Simulation summary

AgSbS2 in P-1 was studied in r2SCAN+rVV10, where its calculated density equals 5.42 g/cm^3 and its E_coh equals 3.28 eV per atom. In the lab, AgSbS2 (miargyrite, C2/c) shows a density of 5.25 g/cm³. Within spin-polarised G0W0@HSE06, LiMnO2Rb in #38 (start: HSE06) is found to have a HSE06+G0W0 offset of the lowest empty d level above the conduction band minimum of 1.82 eV. Within r2SCAN, LiLuO2 in #14 is found to have a magnetic moment per atom of 0.0 μ_B/atom. Within PBE, AuTe2I in Pmma is found to have a mean atomic volume of 32 Å^3/atom. As measured, it has a volume of 30.24 Å³/atom (diffraction).